Q: What does optB88-vdW give for SnHfS2Se2 [P3m1]?
A: The formation energy from the elements is -1.01 eV/atom.

Q: What does PBEsol give for Sr2TiCoO6 [P4/mmm]?
A: The formation energy from the elements is -2.55 eV/atom.

Task: estimate the MACE-MPA-0 (machine-learned potential) result for nickel monosilicide (NiSi) [Cmmm].
Answer: formation energy from the elements -0.28 eV/atom
In the lab, NiSi (Pnma) shows a formation enthalpy of -86.3 kJ/mol.

Task: estimate the r2SCAN result for CaZrO2S [P4/mmm] (remark: doubtful: it includes the strain energy of another functional's geometry).
Answer: formation energy from the elements -2.90 eV/atom

Q: What does RPBE+D3 give for boron subphosphide (B6P) [R-3m]?
A: The formation energy from the elements is -0.33 eV/atom.
Experimentally, it has a formation enthalpy of -129.7 kJ/mol (298 K, from white phosphorus; uncertainty up to 25 kcal/mol; assumed Debye temperature used, vapour equilibrium).

Q: What does rev-vdW-DF2 give for CrMoN3F3 [Cm]?
A: The formation energy from the elements is -1.04 eV/atom.

Task: estimate the r2SCAN result for TaNbN2 [P-6].
Answer: formation energy from the elements -1.38 eV/atom

Q: What does MACE-MPA-0 (machine-learned potential) give for CaCu2P2 [I4/mmm]?
A: The formation energy from the elements is -0.58 eV/atom.

Q: What does MACE-MPA-0 (machine-learned potential) give for HfV3Nb2N6 [P3m1]?
A: The formation energy from the elements is -1.11 eV/atom.

Task: estimate the PBEsol result for HfWO5 [Pmc21].
Answer: formation energy from the elements -2.66 eV/atom

Q: What does LDA give for LaYAl2O6 [I-42m] (remark: doubtful: it includes the strain energy of another functional's geometry)?
A: The formation energy from the elements is -3.71 eV/atom.

Q: What does PET-OMat-S (machine-learned potential) give for Sn3Sb2 [Pn-3m]?
A: The formation energy from the elements is 0.19 eV/atom.

Q: What does PBE give for K3NiSi4 [Pmmn]?
A: The formation energy from the elements is -0.06 eV/atom.

Q: What does MACE-MPA-0 (machine-learned potential) give for Nb3CN2 [Pmmn]?
A: The formation energy from the elements is -0.81 eV/atom.

Q: What does PBE give for Mg4CuO5 [I4/m]?
A: The formation energy from the elements is -2.21 eV/atom.

Q: What does PBE give for ordered CGe0.5Si0.5 [C2/m]?
A: The formation energy from the elements is 0.67 eV/atom.

Task: estimate the r2SCAN result for cubic perovskite BaRuO3 [Pm-3m].
Answer: formation energy from the elements -2.06 eV/atom

Q: What does PBE give for LiBaPrTeO6 [F-43m]?
A: The formation energy from the elements is -2.21 eV/atom.

Q: What does PBEsol give for zinc selenate (ZnSeO4) [F-43m]?
A: The formation energy from the elements is -0.02 eV/atom.
Experiment gives ZnSeO4 (phase not stated) a formation enthalpy of -664.73 kJ/mol, or -1.1482 eV/atom (298.15 K, solution calorimetry).

Q: What does PBE give for ordered Ta0.5Nb0.5P [P3m1]?
A: The formation energy from the elements is -0.19 eV/atom.

Task: estimate the revPBE result for cubic barium titanate.
Answer: formation energy from the elements -2.92 eV/atom
Experimentally, BaTiO3 (P4mm) has a formation enthalpy of -1659.8 kJ/mol (298 K).

Task: estimate the LDA result for NaCuO [P4/mmm] (remark: doubtful: it includes the strain energy of another functional's geometry).
Answer: formation energy from the elements -0.99 eV/atom

Q: What does r2SCAN give for In2GeSiO7 [C2/m] (C2/m site ordering, fraction of unlike pairs = 100%)?
A: The formation energy from the elements is -2.20 eV/atom.

Q: What does PBEsol give for NbNi2Ga [P4/mmm]?
A: The formation energy from the elements is -0.34 eV/atom.

Q: What does optB88-vdW give for Ge2Si3C3Sn2 [P3m1] (remark: doubtful: it includes the strain energy of another functional's geometry)?
A: The formation energy from the elements is 0.38 eV/atom.

Q: What does PBE give for Ba8Sb2AsP [Amm2]?
A: The formation energy from the elements is -0.80 eV/atom.

Q: What does rev-vdW-DF2 give for Mo3WTe8 [Imm2]?
A: The formation energy from the elements is -0.21 eV/atom.

Task: estimate the rev-vdW-DF2 result for WMoSe2Te2 [P3m1].
Answer: formation energy from the elements -0.36 eV/atom

Q: What does PBE+U give for LiNiTaO4 [C2]?
A: The formation energy from the elements is -2.51 eV/atom.

Q: What does PBE give for CaZn3O4 [Amm2]?
A: The formation energy from the elements is -1.73 eV/atom.

Q: What does r2SCAN give for PbSi5C4Ge2 [R3]?
A: The formation energy from the elements is 0.32 eV/atom.

Task: estimate the PBE result for Sc2O2Se [I4/mmm].
Answer: formation energy from the elements -2.87 eV/atom